r2SCAN meta-GGA run on Re2GaGe2Si (P4mm) finished: V/N = 14.2 A^3/atom
r2SCAN meta-GGA run on Ga3Rh5O12 (R3) finished: V/N = 10.3 A^3/atom
r2SCAN meta-GGA run on KIrAs (P4/nmm) finished: V/N = 28.7 A^3/atom
r²SCAN+rVV10 run on BSeCl (P63mc) finished: V/N = 18.9 A^3/atom
r2SCAN meta-GGA run on Sn2As5 (P-1) finished: V/N = 24.8 A^3/atom
r2SCAN meta-GGA run on MoBSe (P-3m1) finished: V/N = 14.9 A^3/atom
HSE06 hybrid DFT run on K2B2S5 (Pnma) finished: V/N = 27.0 A^3/atom
r²SCAN+rVV10 run on CsSr2As (R-3m) finished: V/N = 55.0 A^3/atom
HSE06 hybrid DFT run on RbGa5SnP6 (P3m1) finished: V/N = 22.7 A^3/atom
optB86b-vdW run on NaSn2As2 (R-3m) finished: V/N = 25.9 A^3/atom; vs experiment: volume 25.55 Å³/atom (diffraction)
r²SCAN+rVV10 run on WFeSi (F-43m) finished: V/N = 13.9 A^3/atom
r2SCAN meta-GGA run on Nb11Tc6H (I-4m2) finished: V/N = 15.9 A^3/atom
r2SCAN meta-GGA run on Sn2SbO6 (P42/mnm) finished: V/N = 12.6 A^3/atom
r2SCAN meta-GGA run on ScW2B4 (Immm) finished: V/N = 10.0 A^3/atom
r²SCAN+rVV10 run on Sc3O2S2 (R-3m) finished: V/N = 14.7 A^3/atom
r2SCAN meta-GGA run on Sr4CdSi7 (R3) finished: V/N = 24.4 A^3/atom
r2SCAN meta-GGA run on Hg2ZnTe3 (Cc) finished: V/N = 32.9 A^3/atom
r²SCAN+rVV10 run on Cs2Hg3Se4 (Ibam) finished: V/N = 32.1 A^3/atom
r²SCAN+rVV10 run on TlSmW2O8 (C2/c) finished: V/N = 13.5 A^3/atom; vs experiment: volume 13.82 Å³/atom (diffraction)
r²SCAN+rVV10 run on Bi2OF4 (P-1) finished: V/N = 13.7 A^3/atom
r²SCAN+rVV10 run on PbYMn2Te8 (Pmma) finished: V/N = 31.7 A^3/atom
r²SCAN+U run on K5Ni6O12 (P1) finished: V/N = 15.3 A^3/atom
r²SCAN+rVV10 run on Ge2AsP (P63mc) finished: V/N = 23.2 A^3/atom
DFT (PBEsol) run on Ca5Si2N6 (C2/m) finished: V/N = 13.9 A^3/atom; vs experiment: volume 14.34 Å³/atom (293 K, diffraction)